First-principles data

When HfTiGe₂ in Pmma (-1.2% strain applied along the [001] axis) is calculated with PBEsol, the cell volume per atom is 16.8 Å³ per atom.
We ran PET-OMat-S (machine-learned potential) on TiSn in P-3m1 and found that its cell volume per atom is 24.5 Å³ per atom.
We ran WC on LaH2F in P6/mmm (+1.6% uniaxial strain along [11-20]) and found that its cell volume per atom is 17.4 Å³ per atom.
In the lab, TiNiSi (Pnma) shows a volume of 13.19 Å³/atom (diffraction). We ran SevenNet-l3i5 (machine-learned potential) on orthorhombic TiNiSi in Pnma and found that its cell volume per atom is 13.2 Å³ per atom.